{"compound": "ordered Hg₀.₅Zn₀.₅S", "space_group": "Pmn2₁, no. 31", "method": "PET-MAD-S 1.6 (machine-learned potential)", "volume per atom [Å3/atom]": 23}
{"compound": "ScSe", "space_group": "P6₃/mmc, no. 194", "system": "neutral Se-site vacancy (site 2 of 2), 32-atom cell", "method": "GGA-PBEsol", "N(E) within ~0.4 eV of E_F [states/eV per atom]": 0.500}
{"compound": "V", "space_group": "Im-3m, no. 229", "system": "(10-10) facet, 11.1 Å film", "expt.": "bulk V (Im-3m): band gap 0 eV (a metal, no gap)", "method": "HISS", "theoretical band gap E_g [eV]": 0.0}
{"compound": "PbSe2", "space_group": "I4/mcm", "system": "Mg substituting for Pb, 1 in 8", "method": "LDA", "remark": "doubtful: it includes the strain energy of another functional's geometry", "energy of substitution [eV]": -1.0}
{"compound": "AgBiF₄", "space_group": "P4/mmm, no. 123", "method": "HSE", "theoretical band gap E_g [eV]": 3.9}
{"compound": "Ta₂NbN₃", "space_group": "Amm2, no. 38", "method": "vdW-DF", "N(E) within ~0.4 eV of E_F [states/eV per atom]": 0.103}
{"compound": "ordered MnAl₁.₅Ga₁.₅", "space_group": "C222, no. 21", "method": "GGA-PBEsol", "remark": "doubtful: two programs disagree under PBEsol", "bulk modulus B [GPa]": 116}
{"compound": "Cu₂CrSe₄", "space_group": "P-42m, no. 111", "system": "sheet, 2 layers", "method": "r2SCAN+rVV10", "mean NN distance [Å]": 2.291, "thickness between the outermost atoms [Å]": 8.212, "mean spacing of neighbouring layers [Å]": 5.427}